Calculated properties

Formula; Symmetry; System; Theory; Remark; Result; experimental value
WZ indium arsenide; -; under biaxial strain of +1% in the (0001) plane; r²SCAN; doubtful: the gap is so narrow that the bands may be crossed or inverted; theoretical direct gap Eg,dir 0.089 eV; InAs (wurtzite, P63mc): band gap 0.48 eV (nanostructure, 10 K, polarized photocurrent spectroscopy)
NiZnSe2; R-3m; -1.6% biaxial strain in the (0001) plane; PBEsol; -; volume per atom 16 Å³ per atom; -
PtSTe; F-43m; -; revPBE; doubtful: it includes the strain energy of another functional's geometry; formation energy per atom -0.3 eV atom⁻¹; -
Zn2MgO3; Cmc21; under biaxial strain of -1.5% in the (001) plane; PBE+D3(BJ); -; electron effective mass 0.23 m_0; -
Ga4N2PAs; P3m1; +1.5% [0001] uniaxial strain; MACE-MPA-0 (machine-learned potential); -; volume per atom 17 Å³ per atom; -
Cs2S3; Cmc21; -; HSE06@PBE; -; theoretical VBM–CBM gap 2.4 eV; -
B2NAs; P3m1; at 2 GPa; optB88-vdW; -; average DOS within approximately ±0.4 eV of the Fermi level 0.163 states/eV per atom; -
Sn4SSe3; Pm; -; PBE; -; hole effective mass (harmonic mean over directions) 0.505 m_0; -